DFT results

| Compound | Space group | System | Theory | Result | experimental value |
|---|---|---|---|---|---|
| cubic Mn3Ga | Fm-3m | at 6 GPa | DFT-r2SCAN | volume 12.1 Å³/atom | - |
| Co-Ni-Au compound CoNi₁₂Au₃ | #123 | - | DFT (LDA) | magnetic moment 0.50 μB/atom | - |
| titanium platinum boride Ti₃PtB₄ | #47 | - | SG4 | formation energy -1.07 eV/atom | - |
| Cu2ZnSiS4 | Pmn21 | -0.75% uniaxial strain along [001] | DFT-PBEsol | volume 17.5 Å³/atom | unstrained Cu2ZnSiS4 (Pmn21): volume 18.26 Å³/atom (296 K, diffraction) |
| Ni5Mn3 | I4/mmm | - | DFT-PBEsol | volume 11.3 Å³/atom | - |
| MgLa2SiO6 | R-3 | -3.6% biaxial strain in the (0001) plane | PET-OMat-S (machine-learned potential) | energy relative to the unstrained cell 33.34 meV/atom; mean in-plane stress, positive in tension -13.75 GPa | - |
| Co-Pd-In compound CoPd₄In | #65 | lattice parameters set to AuPd₄In values | vdW-DF-cx | density of states within about 0.2 eV of the Fermi level 1.097 states/eV per atom; spin polarisation near the Fermi level -66.45 %; largest spin moment on one atom 1.945 μB | - |
| sodium zinc tin selenide Na₂ZnSnSe₄ | #42 | - | DFT-HSE06 | volume 24.2 Å³/atom | - |
| chromium hafnium zirconium sulfide Cr₂HfZr₂S₈ | #12 | - | DFT (LDA) | calculated band gap 0.00 eV | - |
| Mo-Ru compound Mo₇Ru | #229 | lattice parameters set to V₇Ru values | DFT-PBEsol | Poisson's ratio (Hill average) 0.348; longitudinal speed of sound in a polycrystal 7.803 km/s; transverse speed of sound in a polycrystal 3.763 km/s; elastic Debye temperature 537.1 K | - |
| C₂₂H₃₂Te₄ | #2 | - | rVV10 | volume 10.1 Å³/atom | - |
| tin zirconium oxide Sn₂ZrO₄ | #135 | - | r²SCAN+D3(BJ)-ATM | calculated band gap 2.17 eV | - |